r2SCAN+D4 predicts that ZnSe₂ [P4̄2₁m, No. 113] has an exfoliation energy of 17.3 meV/Å². HSE06 predicts that monoclinic Ba₂BiTaO₆ has a calculated least direct gap of 3.59 eV, a density of 8.05 g/cm³ and an energy above competing phases of 24 meV/atom. When Ba2BiTaO6 (R-3) is measured, the band gap is 3.2 eV (film, 40 nm, optical absorption). HSE06 predicts that GaAl(BO₃)₂ [P2/c, No. 13] has a volume of 8.2 Å³ per atom. r2SCAN gives NaMn₃Fe₂S₆ [C2, No. 5] a density of 3.20 g/cm³, an energy above competing phases of 30 meV/atom, a cohesive energy of 4.08 eV/atom and a states at Fermi level of 0.23 per eV per atom.